{"formula": "orthorhombic ordered Mg0.25Zn0.75O", "sg": "Pmc21", "case": "Pmc21 atomic arrangement with 33% mixed pairs", "xc": "PBE+D3", "remark": "doubtful: it includes the strain energy of another functional's geometry", "heat of formation [eV/atom]": -1.75}
{"formula": "rutile tin dioxide", "case": "+3% (001) biaxial strain", "xc": "PBE+D3", "computed direct band gap [eV]": 0.204, "experimental value": "unstrained SnO2 (P42/mnm): band gap = 3.6 eV (300 K, optical)"}